AgCl (space group R3m, rhombohedral), substitutional Br impurity at the Cl site (Br_Cl) (site 2 of 3), substituted fraction x = 1/12 | HSE06 | theoretical widest gap near the Fermi level: 2.734 eV | theoretical gap between filled and empty levels: 2.734 eV; vs measured: undoped AgCl (phase not stated): band gap = 3.3 eV (single crystal, 4.2 K, indirect)
HfSTe (space group P2₁/m, monoclinic) | HSE06+D3(BJ) | theoretical widest gap near the Fermi level: 0.309 eV | theoretical gap between filled and empty levels: 0.309 eV
Ca2LaTaO6 (space group R-3) | DD-PBE0 | theoretical widest gap near the Fermi level: 6.097 eV | theoretical gap between filled and empty levels: 6.097 eV
ceria (CeO₂), substitutional Lu impurity at the Ce site (Lu_Ce), substituted fraction x = 1/16 | r2SCAN | theoretical widest gap near the Fermi level: 2.169 eV | theoretical gap between filled and empty levels: 0.000 eV; vs measured: undoped CeO2 (cubic, Fm-3m): band gap = 3.2 eV
CdCN₂ (space group R3̄m, rhombohedral), substitutional As impurity at the Cd site (As_Cd), substituted fraction x = 1/8 | HSE06 | theoretical widest gap near the Fermi level: 2.606 eV | theoretical gap between filled and empty levels: 0.000 eV
InOsBa₂O₆ (space group Fm3̄m, cubic), substitutional K impurity at the Ba site (K_Ba), substituted fraction x = 1/6 | HSE06 (remark: not the ground state) | theoretical widest gap near the Fermi level: 1.560 eV | theoretical gap between filled and empty levels: 0.000 eV | net spin moment of the cell: 8 μB | largest spin moment on one atom: 1.589 μB
SnGe5Si2 (space group Amm2) | HSE06 | theoretical widest gap near the Fermi level: 0.268 eV | theoretical gap between filled and empty levels: 0.268 eV
Sn₄Pb₂S₃Se₃ (space group P2/m, monoclinic), substitutional In impurity at the Sn site (In_Sn) (site 1 of 2), substituted fraction x = 1/8 | r2SCAN | theoretical widest gap near the Fermi level: 0.245 eV | theoretical gap between filled and empty levels: 0.000 eV
Al₃In₃As₄Sb₂ (space group Cm, monoclinic), substitutional Pb impurity at the In site (Pb_In) (next to 2 As and 2 Sb), substituted fraction x = 1/9 | HSE06 | theoretical widest gap near the Fermi level: 0.488 eV | theoretical gap between filled and empty levels: 0.000 eV
reidite (ZrSiO₄) (space group I4₁/a, tetragonal) | rVV10 | theoretical widest gap near the Fermi level: 4.275 eV | theoretical gap between filled and empty levels: 4.275 eV; vs measured: ZrSiO4 (amorphous): band gap = 6.0 eV
B-type O3Sc2 (space group #12), sodium replacing scandium (site 3 of 3), 1/12 substitution | PBEsol | theoretical widest gap near the Fermi level: 3.117 eV | theoretical gap between filled and empty levels: 0.000 eV; vs measured: undoped O3Sc2 (bixbyite, Ia-3): band gap = 6.3 eV
Na2ScCrSe4 (space group P2/m), As substituting for Se (next to 1 Cr, 3 Na and 2 Sc), 1 in 16 | evGW@r2SCAN (remark: doubtful) | theoretical widest gap near the Fermi level: 1.066 eV | theoretical gap between filled and empty levels: 1.066 eV
Mo₃YLiO₈ (space group P3m1, trigonal), neutral O vacancy (V_O) (next to 1 Li), supercell of 26 atoms | HISS | theoretical widest gap near the Fermi level: 2.187 eV | theoretical gap between filled and empty levels: 2.187 eV
K2GeSe3 (space group P-1), Ag substituting for K (site 1 of 2), 1 in 12 | SCAN+rVV10 | theoretical widest gap near the Fermi level: 1.704 eV | theoretical gap between filled and empty levels: 1.704 eV
ZnCd₃O₄ (space group Pmn2₁, orthorhombic) | r2SCAN | theoretical widest gap near the Fermi level: 0.274 eV | theoretical gap between filled and empty levels: 0.274 eV; vs measured: ZnCd3O4 (alloy, Fm-3m): optical gap = 2.8 eV
Th₃N₄ (space group R3̄m, rhombohedral) | optB88-vdW | theoretical widest gap near the Fermi level: 1.502 eV | theoretical gap between filled and empty levels: 1.502 eV; vs measured: band gap = 1.7 eV
chalcopyrite AlAgSe₂ | HSE12s | theoretical widest gap near the Fermi level: 2.450 eV | theoretical gap between filled and empty levels: 2.450 eV; vs measured: band gap = 2.55 eV (chalcopyrite)
Bi₂Sr₂O₅ (space group Pnma, orthorhombic), substitutional Sb impurity at the Bi site (Sb_Bi) (site 1 of 2), substituted fraction x = 1/8 | HSE06 | theoretical widest gap near the Fermi level: 3.075 eV | theoretical gap between filled and empty levels: 3.075 eV
KGeCl₃ (space group P1̄, triclinic), neutral Cl vacancy (V_Cl) (2-fold site), supercell of 30 atoms | LDA | theoretical widest gap near the Fermi level: 2.409 eV | theoretical gap between filled and empty levels: 0.721 eV
Ga₃PAs₂ (space group C222, orthorhombic), substitutional Sn impurity at the Ga site (Sn_Ga) (next to 2 As and 2 P), with 8.33% tin | HSE06 | theoretical widest gap near the Fermi level: 1.302 eV | theoretical gap between filled and empty levels: 0.000 eV
GaIn₃Se₂S₂ (space group Pm, monoclinic) | r2SCANh | theoretical widest gap near the Fermi level: 1.529 eV | theoretical gap between filled and empty levels: 1.529 eV
BaH₅O₃Cl (space group P4/nmm, tetragonal), substitutional Lu impurity at the Ba site (Lu_Ba), substituted fraction x = 1/4 | r2SCAN+rVV10 | theoretical widest gap near the Fermi level: 4.467 eV | theoretical gap between filled and empty levels: 0.000 eV
Ge₃Si (space group R3m, rhombohedral), neutral Ge vacancy (V_Ge) (site 3 of 6), supercell of 72 atoms | HSE06 | theoretical widest gap near the Fermi level: 0.533 eV
Sn2PtS3Se3 (space group P3m1), Ge substituting for Sn (site 2 of 2), 1 in 8 | DD-RSH-CAM | theoretical widest gap near the Fermi level: 0.640 eV | theoretical gap between filled and empty levels: 0.640 eV
SnGe₄SiN₈ (space group I4̄, tetragonal), neutral Ge vacancy (V_Ge), supercell of 28 atoms | HSE06 | theoretical widest gap near the Fermi level: 1.466 eV | theoretical gap between filled and empty levels: 1.466 eV | net spin moment of the cell: 4 μB | largest spin moment on one atom: 0.660 μB
Ti₂HfBa₃O₉ (space group P3̄m1, trigonal), neutral Ti vacancy (V_Ti), supercell of 30 atoms | HSE06 | theoretical widest gap near the Fermi level: 2.466 eV | theoretical gap between filled and empty levels: 0.463 eV | net spin moment of the cell: 4 μB | largest spin moment on one atom: 0.568 μB
MgC2 (space group P42/mnm), Ge substituting for Mg, 1 in 16 | DD-PBE0 | theoretical widest gap near the Fermi level: 2.804 eV | theoretical gap between filled and empty levels: 2.804 eV
ZnKSb (space group P6̄m2, hexagonal), neutral K vacancy (V_K), supercell of 24 atoms | WC | theoretical widest gap near the Fermi level: 0.471 eV | theoretical gap between filled and empty levels: 0.000 eV
ZrSnCl₆ (space group R3̄, rhombohedral) | HSE06 | theoretical widest gap near the Fermi level: 3.160 eV | theoretical gap between filled and empty levels: 3.160 eV
UB₂O₆, substitutional Be impurity at the B site (Be_B) in a sheet, substituted fraction x = 1/6 | HISS | theoretical widest gap near the Fermi level: 3.900 eV | net spin moment of the cell: 1 μB | largest spin moment on one atom: 0.560 μB
Li₂RbF₃ (space group I4/mmm, tetragonal), neutral F vacancy (V_F) (4-fold site), supercell of 30 atoms | BLYP | theoretical widest gap near the Fermi level: 5.587 eV | theoretical gap between filled and empty levels: 0.439 eV
Al₂In₃Sc₃N₈ (space group P3m1, trigonal), neutral Sc vacancy (V_Sc), supercell of 32 atoms | r2SCAN+rVV10 | theoretical widest gap near the Fermi level: 0.517 eV | theoretical gap between filled and empty levels: 0.517 eV